Simulation summary

Formula & Space group & System & Method & Maximum site-projected spin moment [μB] & experiment \\
\hline
FeAsO4 & I41/a & at 6 GPa & r²SCAN & 4.098 & FeAsO4 (P21/c) at ambient pressure: ordered moment 4.01 μB (for Fe, 4.2 K, time-of-flight neutron powder diffraction) \\